{"compound": "V5Cu intermetallic", "space_group": "Cmmm, orthorhombic", "method": "PET-MAD-S 1.6 (machine-learned potential)", "volume [Å³ per atom]": 13}
{"compound": "Cu2Bi2O2SSe", "space_group": "P4mm, tetragonal", "system": "+1.2% uniaxial strain along [001]", "method": "r²SCAN+D3(BJ)", "remark": "without LO-TO splitting", "top optical phonon [cm⁻¹]": 443}
{"compound": "Zn5STe4", "space_group": "R3m, rhombohedral", "method": "DFT (r2SCAN)", "lowest optical phonon at the zone centre (negative if imaginary) [cm⁻¹]": 32.00, "mean lattice thermal conductivity at 300 K [W/(m K)]": 5.905, "lattice thermal conductivity across the c axis at 300 K [W/(m K)]": 6.121, "mean lattice thermal conductivity at 300 K with a single isotope of each element [W/(m K)]": 6.015}
{"compound": "AgAu2In", "space_group": "P4/mmm", "method": "DFT (r2SCAN)", "remark": "doubtful: the cell and its end members may not have kept one structure", "energy of mixing from Ag3In and Au3In in the Pm-3m structure [meV/atom]": -55.57}
{"compound": "radium calcium selenide RaCaSe2", "space_group": "R-3m, rhombohedral", "method": "PET-MAD-S 1.6 (machine-learned potential)", "bulk modulus [GPa]": 41}
{"compound": "FeRhCoSi", "space_group": "F-43m", "system": "+2% uniaxial strain along [001]", "method": "DFT (PBEsol)", "calculated band gap [eV]": 0.0}
{"compound": "Au3Al intermetallic", "space_group": "Imm2, orthorhombic", "method": "DFT (PBEsol)", "density [g/cm³]": 15.52, "mean distance to the nearest neighbour [Å]": 2.636, "lattice constant a [Å]": 2.991, "lattice constant b [Å]": 9.269, "lattice constant c [Å]": 4.768}
{"compound": "In", "space_group": "Cmcm, orthorhombic", "method": "DFT (PBEsol)", "lattice constant a [Å]": 3.535, "lattice constant b [Å]": 5.527, "lattice constant c [Å]": 5.281, "density [g/cm³]": 7.392, "mean distance to the nearest neighbour [Å]": 3.254, "observed": "In (face-centred tetragonal, I4/mmm): density 7.3 g/cm³ (293.2 K)"}
{"compound": "hafnium nickel antimonide HfNi6Sb", "space_group": "P4/mmm, tetragonal", "method": "DFT (PBEsol)", "remark": "without LO-TO splitting", "top optical phonon [cm⁻¹]": 250}
{"compound": "PbNb2O6", "space_group": "C2/m", "system": "+1.5% biaxial strain in the (001) plane", "method": "DFT (r2SCAN)", "lowest optical phonon at the zone centre (negative if imaginary) [cm⁻¹]": 48.01}
{"compound": "Na2Se", "space_group": "P-3m1", "method": "hybrid DFT (HSE06)", "calculated band gap [eV]": 2.1}
{"compound": "Fe2NiGa inverse Heusler alloy", "system": "on the lattice of Fe2NiSi", "method": "r²SCAN+rVV10", "net moment [μB per atom]": 1.3, "observed": "unstrained Fe2NiGa (inverse Heusler, Hg2CuTi type, F-43m): saturation moment per atom 1.222 μB (SQUID magnetometry)"}
{"compound": "Ti4Cu intermetallic", "space_group": "I4/mmm, tetragonal", "method": "r²SCAN+SOC", "density of states within about 0.2 eV of the Fermi level [states/eV per atom]": 1.095}
{"compound": "Ni2PdIn", "space_group": "P4/mmm", "method": "DFT (PBEsol)", "elastic constant C13 [GPa]": 149.9, "elastic constant C33 [GPa]": 207.0, "elastic constant C44 [GPa]": 98.22, "largest spin moment on one atom [μB]": 0.295, "Poisson's ratio (Hill average)": 0.334, "longitudinal speed of sound in a polycrystal [km/s]": 5.027}
{"compound": "ClF", "space_group": "P21/c, monoclinic", "method": "EV93", "calculated band gap [eV]": 2.8}
{"compound": "Rb2AsOF5", "space_group": "I4mm", "system": "-0.5% biaxial strain in the (110) plane", "method": "hybrid DFT (HSE06)", "calculated band gap [eV]": 5.5}
{"compound": "potassium zinc fluoride K3ZnF6", "space_group": "P-1, triclinic", "method": "r²SCAN+D3(BJ)", "energy of formation [eV per atom]": -2.6}
{"compound": "MgRh5 intermetallic", "space_group": "R32, rhombohedral", "system": "+2.4% biaxial strain in the (0001) plane", "method": "PET-OMat-S (machine-learned potential)", "lowest optical phonon at the zone centre (negative if imaginary) [cm⁻¹]": 73.09}
{"compound": "AuInPd intermetallic", "space_group": "R-3m, rhombohedral", "method": "DFT (LDA)", "density of states within about 0.2 eV of the Fermi level [states/eV per atom]": 0.354}
{"compound": "Ta2Al intermetallic", "space_group": "Fmmm, orthorhombic", "method": "DFT (PBEsol)", "volume [Å³ per atom]": 17}
{"compound": "brownmillerite-type Sr2In2O5", "system": "-2.4% biaxial strain in the (100) plane", "method": "DFT (PBEsol)", "remark": "doubtful", "mean electronic relative permittivity": 4.291, "long-wavelength refractive index (mean over directions)": 2.072}
{"compound": "Ga5N2As2Sb", "space_group": "R3m, rhombohedral", "system": "-1% biaxial strain in the (0001) plane", "method": "DFT (r2SCAN)", "remark": "without LO-TO splitting", "top optical phonon [cm⁻¹]": 634}
{"compound": "β-TeO3", "method": "HSEsol", "calculated band gap [eV]": 2.9, "observed": "band gap 3.25 eV (VF3-type rhombohedral (phase I, beta-TeO3), powder)"}
{"compound": "L12 Pt3Ag", "space_group": "Pm-3m, cubic", "system": "+1.6% uniaxial strain along [001]", "method": "HSEsol", "volume [Å³ per atom]": 15, "observed": "unstrained Pt3Ag (Pm-3m): volume 14.83 Å³/atom (diffraction)"}